DFT results

SrIrF5 (C2/c, #15)
functional: r²SCAN
mean Sr Bader volume: 16.9 Å³
mean Ir Bader volume: 14.7 Å³
mean F Bader volume: 16.1 Å³

TiTaSnC (P-6m2, #187)
functional: r²SCAN
resistivity × MFP, worst axis: 31.7 ×10⁻¹⁶ Ω m²

yttrium sulfide (Pnma, #62)
functional: r²SCAN
hole mass parallel to the c-axis: 0.48 m_0
hole effective mass along the a axis: 0.92 m_0
b-axis hole mass m_h,b: 1.8 m_0

CaSnB (P-6m2, #187)
functional: r²SCAN
ΔH_f: -0.1 eV/atom

BaSb2Xe5F22 (Fmmm)
functional: HSE
theoretical direct gap E_g^dir: 4.92 eV
theoretical energy gap including spin-orbit interaction: 4.59 eV
theoretical lowest direct energy gap with spin–orbit effects: 4.71 eV

Y6CoIn2 (Fm-3m, #225)
functional: r²SCAN
450 nm reflectance: 42 %
550 nm reflectance: 52 %
633 nm reflectance: 54 %
650 nm reflectance: 53 %

Sr2Au2Ge (C2/m, #12)
functional: r²SCAN
ΔH_f: -0.7 eV/atom

Mg3NiIn3Ge2 (P-62m, #189)
functional: r²SCAN
real part ε_1 of the complex permittivity for 633 nm light: -0.95
imaginary relative permittivity (2nk) at 633 nm: 36

KNdCdCl6 (P-31c)
functional: r2SCAN+rVV10
m_e*: 1.40 m_0

RbNaTl2Br4 (P2/m, #10)
functional: r2SCAN + spin-orbit coupling
valence-band spin-splitting energy: 0.00 meV
spin-splitting coefficient α_VB: 0.00 eV Å
conduction-band spin splitting: 0.00 meV
SOC-induced spin-splitting parameter α (conduction band): 0.00 eV Å

C8H5NOS2 (Pna2_1, #33)
functional: r2SCAN+rVV10
size of the N NMR quadrupolar coupling C_Q: 4.43 MHz
highest N NQR frequency: 3.57 MHz

Ba2Ag3In6 (P-62m, #189)
functional: r²SCAN
remark: metallic, and in good metals electrons carry most of the heat
ratio of bulk to shear moduli (K/G): 2.61
longitudinal sound velocity v_L: 3.14 km s⁻¹
speed of sound (transverse waves): 1.58 km s⁻¹
average sound velocity: 1.78 km s⁻¹
T_Debye: 174 K
κ_L,min: 0.38 W/m-K

OsCl2F3 (P-1)
functional: HSE
theoretical bandgap: 2.6 eV

C20H22N2O (P1)
functional: r2SCAN+rVV10
mean atomic volume: 9 Å³ per atom
measured: volume = 9.68 Å³/atom (296 K, diffraction)

VMn2Co (P4/mmm, #123)
functional: r²SCAN
free-carrier plasma energy without interband screening: 3.90 eV
minimum Drude plasma frequency over polarization directions: 3.75 eV
energy of the lowest-lying plasmon: 9.47 eV
percentage of solar radiation absorbed by an opaque slab: 46 %
daylight transmission at 10 nm thickness: 19 %
spectral width of the indefinite-permittivity range: 0.00 eV

Rb3KAu2As2 (Pm)
functional: r2SCAN+rVV10
∂E_g/∂p: -27.7 meV/GPa
theoretical band gap volume deformation potential: 0.62 eV
theoretical volume deformation potential of the minimum direct band gap: 0.62 eV
bulk modulus of elasticity: 22.3 GPa